{"formula": "Ca₃Ga₂O₆", "sg": "I4/mmm", "case": "at 9 GPa", "xc": "MACE-MPA-0 (machine-learned potential)", "average volume per atom [Å^3/atom]": 12.0}
{"formula": "CV2", "sg": "P-3m1", "case": "+3% uniaxial strain along [0001]", "measured": "unstrained CV2 (Pbcn): volume = 10.99 Å³/atom (diffraction)", "xc": "HSE12", "average volume per atom [Å^3/atom]": 10.6}
{"formula": "CdHgZnTe₃", "sg": "Pmm2", "xc": "Stillinger-Weber (force field)", "average volume per atom [Å^3/atom]": 31.9}
{"formula": "ordered ZnSn₀.₅Si₀.₅Sb₀.₅P₁.₅", "sg": "P1", "xc": "r²SCAN", "average volume per atom [Å^3/atom]": 22.6}
{"formula": "1T-NbTe₂", "measured": "NbTe2 (C2/m): volume = 26.20 Å³/atom (diffraction)", "xc": "rVV10", "average volume per atom [Å^3/atom]": 28.0}
{"formula": "MgSiPSb", "sg": "I2₁2₁2₁", "xc": "MACE-MPA-0+D3(BJ) (machine-learned potential)", "average volume per atom [Å^3/atom]": 24.2}
{"formula": "ordered Cd₀.₅Zn₀.₅Se₀.₅Te₀.₅", "sg": "P3m1", "case": "-3% biaxial strain in the (0001) plane", "xc": "r2SCAN+D3(BJ)+SOC", "average volume per atom [Å^3/atom]": 27.1}
{"formula": "Ge₃Si₂C₃", "sg": "Fmm2", "xc": "HSE12+SOC", "average volume per atom [Å^3/atom]": 13.2}
{"formula": "In3Ga5Se5S3", "sg": "P3m1", "case": "at 3 GPa", "xc": "rVV10", "average volume per atom [Å^3/atom]": 24.3}
{"formula": "alpha-NaFeO2-type SrHfN₂", "xc": "PBEsol", "average volume per atom [Å^3/atom]": 14.0}
{"formula": "BaCu₂HfSe₄", "sg": "I222", "xc": "rMS-RPBEl", "average volume per atom [Å^3/atom]": 28.2}
{"formula": "Mg₂ScWS₆", "sg": "R3", "xc": "r²SCAN", "average volume per atom [Å^3/atom]": 19.8}
{"formula": "RhBiS", "sg": "P213", "xc": "r²SCAN", "remark": "doubtful: two programs disagree under PBEsol", "average volume per atom [Å^3/atom]": 19.7}
{"formula": "In₂AlNAs₂", "sg": "P3m1", "xc": "PBEsol", "average volume per atom [Å^3/atom]": 21.8}
{"formula": "GaAl5N5P", "sg": "P3m1", "case": "+3% biaxial strain in the (0001) plane", "xc": "r²SCAN", "average volume per atom [Å^3/atom]": 12.2}
{"formula": "InGa2AlAs4", "sg": "R3m", "xc": "PET-MAD-S 1.6 (machine-learned potential)", "average volume per atom [Å^3/atom]": 24.2}